Simulation summary

compound & symmetry & case & functional & remark & result & measured \\
\hline
BaZnO$_2$ & Cmcm & - & vdW-DF3-opt1 & - & calculated minimum direct band gap 2.210 eV & - \\
Sn2GeSi & C2 & +1.2% uniaxial strain along [100] & DFT (PBEsol) & without LO-TO splitting & top zone-centre optical mode 424 cm-1 & - \\
BaPdPt2O6 & Cmmm & on the lattice of SrPdPt2O6 & hybrid DFT (HSE06) & - & softest optical mode frequency at q = 0 (negative if unstable) 76.46 cm-1 & - \\
HfIrBi & F$\bar{4}$3m & on the lattice of HfCoBi & hybrid DFT (HSE06) & - & calculated minimum direct band gap 1.315 eV & - \\
Rh$_2$Au$_3$ & I4/mmm & - & r²SCAN+rVV10 & doubtful: it includes the strain energy of another functional's geometry & formation energy per atom 0.18 eV per atom & - \\
Hg$_4$Mg$_2$SeTe$_5$ & Cm & - & DFT (r2SCAN) & - & electron effective mass 0.04 m_e & - \\
MoPt$_2$Cu & P4/mmm & - & hybrid DFT (HSE06) & - & formation energy per atom -0.33 eV per atom & - \\
Ba$_3$TiSe$_5$ & I4/mcm & - & MACE-MPA-0+D3(BJ) (machine-learned potential) & - & elastic stiffness coefficient c$_{44}$ 29.14 GPa; ν$_{VRH}$ 0.262; isotropic aggregate V$_P$ 3.520 km/s; polycrystalline transverse sound velocity 1.998 km/s; θ$_D$^el 212.9 K & - \\
KGeSb & P6$_3$mc & - & PET-OMAD-S (machine-learned potential) & - & elastic stiffness coefficient c$_{44}$ 15.87 GPa; ν$_{VRH}$ 0.257; isotropic aggregate V$_P$ 3.393 km/s; polycrystalline transverse sound velocity 1.939 km/s; θ$_D$^el 203.6 K & - \\
CeMnGe & P4/nmm & - & hybrid DFT (HSE06) & - & cell volume per atom 19.1 Å3/atom & - \\
Al$_3$As$_3$Si$_3$Se$_2$S & P31m & - & rev-vdW-DF2 & - & formation energy per atom -0.46 eV per atom & - \\
Sc$_3$Au$_2$Sn$_3$ & P$\bar{6}$2m & - & DFT (PBEsol) & - & density of states within about 0.2 eV of the Fermi energy 0.549 states/eV per atom; Voigt–Reuss–Hill shear modulus 47.58 GPa; polycrystalline Young's modulus (Hill) 121.8 GPa; elastic stiffness coefficient c$_{11}$ 159.3 GPa; elastic stiffness coefficient c$_{12}$ 60.97 GPa; elastic stiffness coefficient c$_{13}$ 69.78 GPa & - \\
MgTiAu2Si2 & P-6m2 & - & DFT (LDA) & - & density of states within about 0.2 eV of the Fermi energy 0.469 states/eV per atom; largest single-site spin moment (m$_{max}$) 0.000 μB & - \\
CaPt$_2$Zn$_3$ & P6/mmm & - & hybrid DFT (HSE06) & - & cell volume per atom 17.7 Å3/atom & - \\
Ba2Sc2Ag2Te5Se & Amm2 & - & r²SCAN+D3(BJ)-ATM & - & calculated E$_{gap}$ 0.71 eV & - \\
Li3ClI2 & Imm2 & +1.5% biaxial strain in the (001) plane & DFT (r2SCAN) & without LO-TO splitting & top zone-centre optical mode 349 cm-1 & - \\
CaMg$_2$AsSb & P3m1 & - & hybrid DFT (HSE06) & doubtful: it includes the strain energy of another functional's geometry & formation energy per atom -0.94 eV per atom & - \\
Ag$_2$SnH$_6$ & P$\bar{3}$m1 & - & DFT (PBEsol) & - & softest optical mode frequency at q = 0 (negative if unstable) -308.6 cm-1 & - \\
Rb3TeF & Pm-3m & +1% biaxial strain in the (001) plane & DFT (r2SCAN) & - & softest optical mode frequency at q = 0 (negative if unstable) 47.33 cm-1 & - \\
AlAsSiSe & P3m1 & -1% uniaxial strain along [11-20] & DFT (LDA) & - & cell volume per atom 23.0 Å3/atom & - \\
Y2ZrInN & P4/mmm & - & hybrid DFT (HSE06) & - & density of states within about 0.2 eV of the Fermi energy 0.513 states/eV per atom & - \\
Ir$_4$In$_4$AlB & C2/m & - & hybrid DFT (HSE06) & - & density of states within about 0.4 eV of the Fermi energy 0.273 states/eV per atom; Voigt–Reuss–Hill shear modulus 68.86 GPa; polycrystalline Young's modulus (Hill) 181.0 GPa; highest Gamma-point phonon wavenumber of the calculated cell 674.3 cm-1; ν$_{VRH}$ 0.314; isotropic aggregate V$_P$ 4.491 km/s & - \\
Ti$_3$Mo$_2$Zr$_3$C$_8$ & P3m1 & - & hybrid DFT (HSE06) & - & cell volume per atom 14.0 Å3/atom & - \\
CuScCl$_4$ & I$\bar{4}$ & - & DFT (PBEsol) & - & electron effective mass 2.14 m_e & - \\
2H-GaS & - & started as P63/mmc & DFT (LDA) & - & cell volume per atom 20.7 Å3/atom & volume = 21.57 Å³/atom (diffraction) \\
chalcopyrite CuInTe$_2$ & - & -3% uniaxial strain along [100] & DFT (r2SCAN) & - & softest optical mode frequency at q = 0 (negative if unstable) 50.57 cm-1 & - \\
TiS & P$\bar{6}$m2 & +0.75% shear strain between [1-100] and [0001] & DFT (r2SCAN) & - & calculated E$_{gap}$ 0.00 eV & - \\
ScRhNiLi & F$\bar{4}$3m & - & PET-OMat-S (machine-learned potential) & - & isotropic aggregate V$_P$ 4.874 km/s; polycrystalline transverse sound velocity 2.310 km/s; θ$_D$^el 319.1 K & - \\
tetragonal PbTiO3 & P4mm & +0.75% shear strain between [001] and [100] & DFT (PBEsol) & - & calculated E$_{gap}$ 1.70 eV & - \\
K$_2$SnHfSe$_4$ & P2/m & +3.38% shear strain between [100] and [010] & DFT (r2SCAN) & - & softest optical mode frequency at q = 0 (negative if unstable) 50.99 cm-1 & - \\
Sb2O5 & Fdd2 & - & DFT (LDA) & - & calculated E$_{gap}$ 1.19 eV & Sb2O5 (phase not stated): band gap = 3.0 eV (anodic passive film on the metal) \\
gamma-P$_3$N$_5$ & Imm2 & -2% uniaxial strain along [100] & DD-r²SCANH & - & calculated minimum direct band gap 5.572 eV & - \\